crystal	symmetry	system	theory	remark	result	observed
CdZnS2	P3m1	+4.5% biaxial strain in the (11-20) plane, other dimensions held	HSE06@PBE	-	computed band gap 1.96 eV	-
ZrW$_{2}$N$_{3}$	Immm, orthorhombic	-	PET-OMat-S (machine-learned potential)	without LO-TO splitting	highest zone-center phonon frequency 688 cm⁻¹	-
Ni$_{8}$CO	P4/mmm, tetragonal	+3% [001] uniaxial strain, lateral dimensions fixed	GGA-PBEsol	-	computed band gap 0.00 eV	-
CoP	Fm-3m, cubic	-	LAK	doubtful: it includes the strain energy of another functional's geometry	energy relative to the Pnma structure 515.1 meV/atom	-
TiReSe$_{4}$	P-6m2, hexagonal	under 1 GPa	PBE+D3(BJ)	-	lattice constant a 3.380 Å; lattice constant c 12.04 Å; density 7.665 g/cm³; mean distance to the nearest neighbour 2.529 Å; shortest distance from Re to its first shell of neighbours 2.519 Å; longest distance from Re to its first shell of neighbours 2.519 Å	-
ordered Zr$_{0.5}$Ti$_{0.5}$O$_{2}$	I-4m2, tetragonal	biaxially strained by -1% in the (001) plane	GGA-PBE	without LO-TO splitting	highest zone-center phonon frequency 662 cm⁻¹	unstrained Zr0.5Ti0.5O2 (zirconium titanate, Zr/Ti disordered, Pbcn): highest zone-centre phonon = 790 cm⁻¹ (powder, Raman spectroscopy)
Zn$_{5}$HgS$_{6}$	P3m1, trigonal	-	Stillinger-Weber (force field)	-	shear modulus (Hill average) 22.78 GPa; Young's modulus (Hill average) 62.27 GPa; elastic constant C11 106.5 GPa; elastic constant C12 59.15 GPa; elastic constant C13 62.95 GPa; elastic constant C33 120.3 GPa	-
ordered Sn$_{0.1}$Si$_{0.4}$Ge$_{0.5}$	R3m, rhombohedral	biaxially strained by +1% in the (0001) plane	MACE-MPA-0 (machine-learned potential)	-	volume 23.4 Å³ per atom	-
HfZrVNb2N5	Imm2	-	r²SCAN	-	net magnetic moment 0.00 μB per atom	-
Cd$_{2}$ZnS$_{3}$	I-4m2, tetragonal	biaxially strained by +1.5% in the (001) plane	AM05	-	energy relative to the unstrained cell 2.012 meV/atom; mean in-plane stress, positive in tension 0.887 GPa	-
GeTi$_{3}$O$_{8}$	R3m, rhombohedral	-	PET-OMAD-S (machine-learned potential)	-	volume 23.3 Å³ per atom	-
RbSbF$_{6}$	R-3, rhombohedral	in the unit cell of CsSbF$_{6}$	GGA-PBE	without LO-TO splitting	highest zone-center phonon frequency 564 cm⁻¹	-
CoCu	Pmmn, orthorhombic	in the unit cell of PtCu	TPSS	doubtful	mean Fermi velocity 2.802 10⁵ m/s	-
ordered KCl$_{0.5}$Br$_{0.5}$	R-3m, rhombohedral	-	WC	-	volume 33.1 Å³ per atom	-
ScCu$_{2}$InO$_{4}$	P-3m1, trigonal	-	GGA-PBE	-	shear modulus (Hill average) 41.39 GPa; Young's modulus (Hill average) 112.1 GPa; elastic constant C11 182.6 GPa; elastic constant C12 67.54 GPa; elastic constant C13 94.72 GPa	-
BaPbTi$_{2}$O$_{6}$	P4mm, tetragonal	-	GGA-PBE	-	density 6.241 g/cm³; mean distance to the nearest neighbour 2.024 Å; lattice constant a 5.498 Å; mean distance from the Ba site to its 4 nearest neighbours 2.769 Å	-
PbSrTi$_{2}$O$_{6}$	P4mm, tetragonal	in the unit cell of BaSrTi$_{2}$O$_{6}$	r²SCAN	-	hole mass (harmonic mean over directions) 1.542 m_e	-
ScI$_{3}$	P-31m, trigonal	-	PET-OMAD-S+D3(BJ) (machine-learned potential)	-	bulk modulus 18 GPa	-
SnGeSeTe	R3m, rhombohedral	under uniaxial strain of +2% in the [0001] direction	vdW-DF-cx	-	volume 27.0 Å³ per atom	-
rock-salt ZrN	Fm-3m	+1.5% biaxial strain in the (001) plane, other dimensions held	AM05	-	density of states within about 0.2 eV of the Fermi level 0.335 states/eV per atom; mean Fermi velocity 10.08 10⁵ m/s; energy relative to the unstrained cell 10.34 meV/atom; mean in-plane stress, positive in tension 9.410 GPa	-
InAl$_{5}$As$_{2}$Sb$_{4}$	P3m1, trigonal	-	PET-MAD-S 1.6 (machine-learned potential)	-	lowest optical phonon at the zone centre (negative if imaginary) 31.85 cm⁻¹	-
TiTaRu$_{2}$	P4/mmm, tetragonal	in the unit cell of TiWRu$_{2}$	r²SCAN	without LO-TO splitting	highest zone-center phonon frequency 300 cm⁻¹	-
Sb$_{2}$PCl$_{2}$I	-	freestanding sheet	rev-vdW-DF2	-	electron affinity 4.12 eV	-
Al$_{3}$AsSb$_{2}$	Imm2, orthorhombic	biaxially strained by -1% in the (001) plane	PBE0@PBE	-	computed smallest direct gap 2.413 eV	-